We ran PBEsol on Zr3Ta6BC2 [C2/m] and found that its theoretical density is 11.95 g/cm^3, its mean distance to the closest neighbouring atom is 2.201 Å, its unit-cell parameter a is 7.817 Å, its b-axis length is 8.723 Å, its c-axis lattice parameter is 5.706 Å and its conventional unit cell angle β is 95.07 deg.
In experiments on PtBi2 (Pa-3), the volume is 25.09 Å³/atom (diffraction). When pyrite-type PtBi2 [Pa-3] is calculated with PBEsol, the atomic volume is 25 Å³ per atom.